First-principles data

At the RPBE level, PbVO2(SeO3)F in No. 61 (remark: it relaxed far from the starting structure) shows a lattice parameter a of 8.548 angstrom, a b of 14.271 angstrom and a unit cell dimension c of 10.331 angstrom. As measured, PbVO2(SeO3)F (Pbca) has a = 8.147, b = 13.026, c = 9.812 Å (293 K, diffraction, on the paper's own axes).

According to DFT (r2SCAN), EuIn2As2 in P63/mmc has a lattice parameter a of 4.238 angstrom and a unit cell dimension c of 17.890 angstrom. Experiment gives it a = 4.205, c = 17.887 Å (hexagonal).

At the AM05 level, AlB2-type ThSi2 shows a lattice parameter a of 4.086 angstrom and a unit cell dimension c of 4.110 angstrom. When it is measured, a = 3.985, c = 4.22 Å (diffraction).

According to PBE+D3, Co2MnSn in Fm-3m has a lattice parameter a of 5.926 angstrom. As measured, Co2MnSn (Fm-3m) has a = 6 Å (L2_1 Heusler, bulk).

At the hybrid DFT (HSE06) level, AlB2-type NbB2 shows a lattice parameter a of 3.085 angstrom and a unit cell dimension c of 3.317 angstrom. Measurements on NbB2 (P6/mmm) find a = 3.111 Å (hexagonal).

At the vdW-DF2 level, Ni2B in I4/mcm shows a lattice parameter a of 5.057 angstrom and a unit cell dimension c of 4.404 angstrom. Experimentally, it has a = 4.99, c = 4.245 Å (CuAl2 type (C16), X-ray diffraction).

At the r²SCAN-L level, defect chalcopyrite HgGa2Se4 shows a lattice parameter a of 5.832 angstrom and a unit cell dimension c of 10.847 angstrom. Measurements on it find a = 5.715, c = 10.78 Å (defect chalcopyrite, 298 K).

At the optB86b-vdW level, KBaB5O9 in P21/c shows a lattice parameter a of 6.700 angstrom, a b of 14.465 angstrom, a unit cell dimension c of 8.391 angstrom and a beta of 104.66 degrees.

At the r²SCAN+D3 level, CsCeCdSe3 in Cmcm shows a lattice parameter a of 4.397 angstrom, a b of 15.774 angstrom and a unit cell dimension c of 11.433 angstrom. As measured, it has a = 4.388, b = 15.758, c = 11.424 Å (153 K, diffraction, on the paper's own axes).

According to revTPSS, Cs2Ba3(P2O7)2 in No. 19 has a lattice parameter a of 9.017 angstrom, a b of 9.752 angstrom and a unit cell dimension c of 18.869 angstrom. Measurements on it find a = 9.017, b = 9.606, c = 18.689 Å (296 K, diffraction, on the paper's own axes).

According to BLYP, lutetium silicide (LuSi) in No. 63 has a lattice parameter a of 4.213 angstrom, a b of 10.397 angstrom and a unit cell dimension c of 3.810 angstrom. Measurements on it find a = 4.15, c = 3.75 Å (on the paper's own axes).

According to vdW-DF3-opt2, spinel FeCr2O4 has a lattice parameter a of 8.312 angstrom. As measured, FeCr2O4 (Fd-3m) has a = 8.376 Å (spinel).